Simulation summary

Q: What does r²SCAN+rVV10 give for BiMoSbSe₅ [P1]?
A: The decomposition energy (negative if stable) is 45 meV/atom.

Task: estimate the r²SCAN result for Cs₃Au₃Bi₂ [P2₁/m].
Answer: formation energy from the elements -0.46 eV/atom

Task: estimate the r²SCAN+rVV10 result for ZrP₂S₆ [C2/m].
Answer: shear modulus 10 GPa and Young modulus 25 GPa

Q: What does the RPA on formation and cohesion (on r²SCAN's orbitals) give for InVF₆ [R-3] (remark: from fcc In)?
A: The ACFDT-RPA formation energy is -2.87 eV/atom.

Task: estimate the the RPA on a reaction (on r²SCAN's orbitals, with some energies from r²SCAN+rVV10) result for In₂Se₃ [R3m] (reaction: uptake_O2) (remark: with the correction of another form of a product).
Answer: RPA energy released on O₂ uptake 4.07 eV per molecule

Q: What does r²SCAN give for Sc₆Ni₈Ir₈Si₇ [Fm-3m]?
A: The formation energy from the elements is -0.79 eV/atom.

Q: What does PBEsol give for Lu₂VMnC₃ [Cm] (remark: the magnetic order is undecided)?
A: The largest local moment is 0.45 μ_B, the magnetization is 0.00 T, the magnitude of the spin polarisation P at the Fermi energy is 0.00 % and the ferromagnetic stabilization energy relative to the lowest competing magnetic order is -3 meV per magnetic atom.

Task: estimate the r²SCAN result for CoRu [Pmma].
Answer: incompressibility 249 GPa

Task: estimate the r²SCAN result for Ag₂ZrGa [Pmma].
Answer: calculated density 8.56 g/cm3, decomposition energy (negative if stable) 59 meV/atom, cohesive energy per atom 3.87 eV/atom and density of states at the Fermi level 0.51 per eV per atom

Task: estimate the HSE06 result for SrMn₂P₂ [I4/mmm].
Answer: calculated band gap 1.04 eV

Task: estimate the r²SCAN result for Sc₄Ni₂In₃Si [P2/m].
Answer: formation energy from the elements -0.59 eV/atom

Task: estimate the DD-r²SCANH with spin-orbit coupling result for SiAs [Fd-3m].
Answer: calculated band gap 2.77 eV
Experimentally, SiAs (C2/m) has a band gap of 1.45 eV (powder, diffuse reflectance).

Q: What does r²SCAN give for the (11-20) surface of Nb2O3 [R-3c]?
A: The surface energy γ is 0.68 J/m².

Task: estimate the r²SCAN result for Fe₄Ge₃ [C2/m].
Answer: volume 13.4 A^3/atom

Q: What does r²SCAN give for TmSc₃O₆ [F-43m] (remark: 4f moments left out)?
A: The net magnetic moment μ is 0.00 μ_B/atom.

Q: What does r²SCAN give for LaFe₂Co₁₁ [P4/mbm]?
A: The largest local moment is 2.94 μ_B, the magnetization is 1.59 T, the magnitude of the spin polarisation P at the Fermi energy is 76 % and the ferromagnetic stabilization energy relative to the lowest competing magnetic order is 92 meV per magnetic atom.

Q: What does r²SCAN+rVV10 give for Mn(NH₂)₂ [P4₂/nmc]?
A: The incompressibility is 28 GPa.

Q: What does r²SCAN+rVV10 give for the NaPd₂Pb (111) surface [Fm-3m]?
A: The surface energy γ is 0.84 J/m².

Task: estimate the r²SCAN result for Ca₂Bi₂O₂Se₃ [C2/m].
Answer: r2SCAN-calculated ε_inf 9.41

Task: estimate the r²SCAN result for NiPd5In2 [Cmmm].
Answer: net magnetic moment μ 0.00 μ_B/atom

Q: What does r²SCAN give for CsRb2In6 [Imma]?
A: The volume is 34.9 A^3/atom.

Task: estimate the r²SCAN result for Gd3Ga5O12 [Ia-3d].
Answer: stabilisation energy of spiral magnetic order with respect to the lowest-energy collinear order 0.0 meV per magnetic atom, deviation from collinearity of the nearest mutually rotated spins in the spin spiral 0.00 ° and spin-spiral rotation angle per unit length 0 ° per nm

Q: What does HSE06 give for beta-TaON?
A: The volume is 10.6 A^3/atom.
Experimentally, it has a volume of 10.66 Å³/atom (diffraction).

Task: estimate the r²SCAN+rVV10 result for Cu2ZnGeTe3S [Cm].
Answer: calculated density 5.78 g/cm3, decomposition energy (negative if stable) 61 meV/atom, cohesive energy per atom 3.34 eV/atom and density of states at the Fermi level 0.01 per eV per atom

Q: What does r²SCAN give for Nb5Fe3 [P4/mmm]?
A: The net magnetic moment μ is 0.41 μ_B/atom.

Task: estimate the a test of r²SCAN+U's magnetic order (no splitting calculated) result for NiTeO₄ [P2₁2₁2].
Answer: mean AM spin splitting at the HSE06 level 0.000 eV

Task: estimate the r²SCAN result for CuCr₄VOS₇ [R3m].
Answer: formation energy from the elements -1.09 eV/atom

Task: estimate the HSE06 result for SrCa₂H₆ [Pnma].
Answer: calculated band gap 4.03 eV

Q: What does GW (G0W0 from r²SCAN) give for As₂TeS₂ [Cmc2₁] (start: r²SCAN)?
A: The calculated band gap is 1.77 eV.

Task: estimate the r²SCAN result for NaCaVO₄ [Cmcm].
Answer: formation energy from the elements -2.84 eV/atom

Q: What does r²SCAN give for ordered Mn₂Ga₀.₅Al₂.₅ [C2/m]?
A: The shear modulus is 68 GPa and the Young modulus is 165 GPa.

Task: estimate the r²SCAN+U result for Cu₅CoSc₆O₁₃ [Amm2].
Answer: net magnetic moment μ 0.00 μ_B/atom